Simulation summary

[r²SCAN] TiO [Pm-3m]: K_0 = 222 GPa
[r²SCAN] Ti2Fe3Sn [P-3m1]: net spin moment = 0.7 μ_B/atom
[r²SCAN+rVV10] thallium oxalate [Pbam], (211) surface: E_surf = 0.3 J m-2
[the study of a defect (r²SCAN, against HSE06's band edges, with one trapped carrier's self-interaction removed)] Ac2MgO4 [I4/mmm], Sr on Ac's site: dopant formation energy at mid-gap = -0.30 eV
[r²SCAN] α-quartz GeO2 [P3221]: enthalpy of formation = -1.8 eV atom⁻¹ [experimental value: formation enthalpy = -1.9 eV/atom (298 K, thermochemical tables)]
[r²SCAN] SrCaBN2Cl [R3m]: theoretical E_gap = 3.2 eV
[r²SCAN+U] V2Mo3O12 [Pca21]: shear modulus = 31 GPa, Young's modulus (Y) = 79 GPa
[HSE06] LiMgOF [P4/mmm]: theoretical E_gap = 4.8 eV
[r²SCAN] Y9Co8Al7 [Pm]: K_0 = 74 GPa
[HSE06] Mg3Zn7F20 [Cmmm]: theoretical smallest valence-to-conduction band separation at the same k-point = 6.62 eV
[PBEsol] Li4Lu5Zr10N20 [C2/m]: net spin moment = 0.0 μ_B/atom
[HSE06] YICl2 [Cmcm]: theoretical smallest valence-to-conduction band separation at the same k-point = 3.57 eV, theoretical fundamental gap including spin–orbit effects = 3.18 eV
[r²SCAN+rVV10] BaSe3S4 [P3]: K_0 = 18 GPa
[r²SCAN] B7O2N5F2 [P21/m]: optical dielectric constant calculated with r2SCAN = 2.93
[r²SCAN] EuZn7Ni8(CN)32 [I222]: atomic volume = 17 Å3/atom
[r²SCAN] Ba5Nb5O14 [P2/m]: largest local moment = 0.43 Bohr magnetons, saturation magnetisation μ_0M_s = 0.00 T, magnitude of the spin polarization at the Fermi level = 0.00 %, E(lowest non-FM order) − E(FM) = -12 meV per magnetic atom